Simulation summary

r²SCAN+U+rVV10 run on magnesium chromium fluoride MgCr2F12 in P-1 finished: crystallographic density D_x = 3.35 g cm⁻³, E_hull (compound itself excluded from the hull) = -3 meV atom⁻¹
r2SCAN run on C15b Ni4MgCa finished: E_form of the lowest-energy stoichiometric antisite pair = 0.04 eV
r²SCAN+rVV10 run on fcc strontium finished: G-modulus = 6 GPa, Young's modulus = 14 GPa; vs measured: shear modulus = 6.03 GPa, Young's modulus = 15.7 GPa (fcc, 300 K, annealed)
PET-MAD, on structures that it relaxed and DFT didn't run on Ni-Zn compound NiZn3 in I4/mmm, (112)-oriented surface (remark: on (112), with the saddle 0.21 eV below the gas) finished: dissociative adsorption barrier of gas-phase H2 (MLIP, on MLIP-relaxed structures) = 0.00 eV
HSE06+D3 run on Ga4CdP4S in R3m finished: magnetization M = 0.00 Bohr magnetons per atom
r²SCAN+rVV10 run on GaGe2Bi in I-42d finished: G-modulus = 31 GPa, Young's modulus = 79 GPa
r²SCAN+rVV10 run on indium tin telluride InSn4Te5 in R-3m finished: magnetization M = 0.00 Bohr magnetons per atom
r²SCAN+rVV10, against HSE06's band edges run on TlAgPbAs2S5 in P-1, Ni on As's site finished: defect donor level below the conduction band edge = 1.71 eV, acceptor ionization energy ΔE_A from the valence band edge = 0.75 eV, ionisation energy of the defect's deepest level with respect to the closer band edge = 0.75 eV
r²SCAN+rVV10 run on AuHg4I2 in I4/mmm, neutral I vacancy finished: total magnetic moment change ΔM upon vacancy formation = 0.00 μ_B
HSE06, as a correction to r²SCAN+rVV10 run on (100)-oriented ZnSbO2Cl surface in P2_1/m finished: ionisation potential at the HSE06 level = 7.73 eV, HSE06 electron affinity = 3.84 eV
r2SCAN run on Sc5BS4 in I4/m finished: G-modulus = 74 GPa, Young's modulus = 179 GPa
r²SCAN+rVV10 run on (0001)-oriented ordered Hf0.25Ti0.75 surface in P6_3/mmc finished: E_vac − E_F = 4.54 eV
r2SCAN run on cerium scandium antimonide CeScSb in I4/mmm finished: V/N = 28.3 A^3/atom
r²SCAN+rVV10 run on Y-Rh-Bi compound Y5Rh2Bi in I4/mcm finished: bulk modulus B_0 = 64 GPa
r²SCAN+U run on lithium copper fluoride LiCuF4 in I4/mcm finished: crystallographic density D_x = 3.89 g cm⁻³, E_hull (compound itself excluded from the hull) = 93 meV atom⁻¹
r²SCAN+U run on manganese fluoride Mn7F16 in P-1 finished: crystallographic density D_x = 3.73 g cm⁻³, E_hull (compound itself excluded from the hull) = 25 meV atom⁻¹
r2SCAN run on Ho-Y compound HoY3 in P6_3/mmc, (10-10)-oriented surface finished: E_vac − E_F = 3.27 eV
r2SCAN run on diiron silicide (Fe2Si) in P-3m1 finished: crystallographic density D_x = 7.33 g cm⁻³, E_hull (compound itself excluded from the hull) = 28 meV atom⁻¹, cohesive energy E_c = 4.87 eV atom⁻¹, DOS at E_F = 0.27 per eV per atom; vs measured: Fe2Si (phase not stated): density = 7 g/cm³
r2SCAN run on fluorite-type copper dialuminide in Fm-3m finished: V/N = 15.7 A^3/atom; vs measured: CuAl2 (I4/mcm): volume = 14.96 Å³/atom (diffraction)
r2SCAN run on bismuth copper niobium oxide Bi3CuNb12O36 in P1 finished: crystallographic density D_x = 5.90 g cm⁻³, E_hull (compound itself excluded from the hull) = 40 meV atom⁻¹, cohesive energy E_c = 6.20 eV atom⁻¹
r2SCAN run on La-Cu-Al compound La2CuAl7 in P4mm finished: E_form of the lowest-energy stoichiometric antisite pair = -0.17 eV
derived from HSE06, and from the study of doping limits (r²SCAN+rVV10, against HSE06's band edges) run on HgCdSeS in R3m finished: separation of the n-type and p-type Fermi-level pinning energies = 1.58 eV
r²SCAN+rVV10 run on Tb3P2S in Immm finished: formation energy from the elements = -2.12 eV atom⁻¹
r²SCAN+rVV10 run on (110)-oriented GaNaGe2O6 clinopyroxene surface finished: specific surface energy = 0.90 J/m2